formula, symmetry, case, measured, theory, remark, mean atomic volume [A^3/atom]
MgLi2SbS4, I-42m, -, -, r²SCAN, -, 22.8
SrPbHf2S6, Imm2, -, -, MACE-MPA-0 (machine-learned potential), -, 23.9
ScNi5Al4, P4/mmm, -, -, HSE06, -, 12.5
Ge2SnS4, No. 12, -, -, PET-OMAD-S (machine-learned potential), -, 21.5
NbVPt3Zn, No. 139, -, -, SevenNet-0 (machine-learned potential), -, 15.5
Zr3NbN4, No. 25, -, -, SevenNet-0 (machine-learned potential), -, 11.9
CsNbO3 (cesium niobate), No. 160, -, CsNbO3 (P21/c): volume 18.67 Å³/atom (diffraction), PBEsol, -, 14.8
In3B2NP4, No. 160, -, -, r²SCAN, -, 17.7
Ti2HfCN2, No. 44, -, -, HSE06, -, 10.4
TaMo3Au2, No. 38, -, -, EAM (force field), doubtful: it relaxed to a cell whose proportions differ from the given one's by over 8%, 16.8
Nb5Fe, No. 123, -0.8% equibiaxial strain in (001), -, HSE06, -, 17.0
Ca3Sn2O7, No. 65, -, -, PBEsol, -, 13.5